First-principles data

Q: What does GGA-PBE give for EuZn2Ge2 (P4/nmm)?
A: The net spin moment is 1.38 μ_B/atom.
In the lab, EuZn2Ge2 (I4/mmm) shows a saturation moment per atom of 1.32 μB (powder, in a saturating field, 2 K, magnetization at 5.5 T).

Q: What does MACE-MPA-0 (machine-learned potential) give for Pb2HfTiO6 (Fm-3m) (ε_biax = -1% in the (001) plane)?
A: The energy relative to the unstrained structure is 2.767 meV atom⁻¹ and the average in-plane stress (σxx + σyy)/2 (tensile > 0) is -3.362 GPa.

Q: What does LDA give for CdZn2O3 (I-4m2) (ε_biax = +1.5% in the (001) plane) (remark: doubtful: the gap is so narrow that the bands may be crossed or inverted)?
A: The calculated direct band gap is 0.140 eV.

Q: What does r²SCAN give for RuCoAl2 (Fm-3m)?
A: The mean atomic volume is 12.4 Å³/atom.

Q: What does r2SCAN+rVV10 give for VMoS2Se2 (P-6m2) (pressure: 4.5 GPa)?
A: The mean atomic volume is 17.8 Å³/atom.

Q: What does GGA-PBEsol give for perovskite-type RbNbO3 (Amm2) (-2.4% uniaxial strain along [001]) (remark: doubtful)?
A: The average nearest-neighbor distance is 2.083 Å and the shortest bond length from O to its first coordination sphere is 1.882 Å.

Q: What does PBE0@PBE give for Al2PAs (P3m1) (same cell size and shape as Ga2PAs)?
A: The calculated direct band gap is 3.444 eV.

Q: What does LDA give for NaTlO (P63mc) (+1% equibiaxial strain in (0001), other strain components zero)?
A: The me* is 0.26 m₀.

Q: What does GGA-PBEsol give for TiO2 (P42/nmc) (same cell size and shape as HfO2)?
A: The softest optical mode frequency at q = 0 (negative if unstable) is -123.8 1/cm, the ε∞ (isotropic average) is 8.715, the orientationally averaged refractive index in the long-wavelength limit is 2.952 and the birefringence Δn (ne − no) is -0.582.
Measurements on unstrained TiO2 (phase not stated) find a refractive index of 2.5 (white pigment). Measurements on unstrained TiO2 (rutile, P42/mnm) find an electronic permittivity of 7.37 (weighted mean over directions) and a size of the birefringence of 0.287 (mean value).

Q: What does PBE+D3(BJ) give for Pt2SSe2Te (P3m1)?
A: The density is 9.643 g/cm3, the average nearest-neighbor distance is 2.566 Å, the a is 3.587 Å, the unit-cell parameter c is 10.94 Å and the Pt-site bond length averaged over the 6 nearest neighbours is 2.579 Å.

Task: estimate the optB88-vdW result for Hf2ZrSi3N8 (P1) (ε_biax = -2% in the (010) plane).
Answer: orientationally averaged effective hole mass (harmonic average) 1.471 m₀

Task: estimate the WC result for GeSi2C2Sn (Imm2).
Answer: density of electronic states g(E) within roughly 0.2 eV on either side of the Fermi level 0.257 states/eV per atom

Task: estimate the PBE+U result for Cd2NbVO7 (Ima2).
Answer: a 7.147 Å, cell parameter along the b axis 10.42 Å and unit-cell parameter c 7.490 Å

Task: estimate the GGA-PBEsol result for NaLaHf2O6 (P4/mmm).
Answer: mean atomic volume 13.5 Å³/atom

Q: What does GGA-PBEsol give for TiVO4 (Pmn21)?
A: The a is 3.723 Å, the cell parameter along the b axis is 5.894 Å, the unit-cell parameter c is 8.794 Å, the density is 2.802 g/cm3, the average nearest-neighbor distance is 1.798 Å and the shortest interatomic distance involving V is 1.707 Å.

Q: What does GGA-PBE give for MoSiC2 (P63mc) (ε_biax = -1% in the (0001) plane)?
A: The density of electronic states g(E) within roughly 0.2 eV on either side of the Fermi level is 0.377 states/eV per atom, the energy relative to the unstrained structure is 3.544 meV atom⁻¹ and the average in-plane stress (σxx + σyy)/2 (tensile > 0) is -4.655 GPa.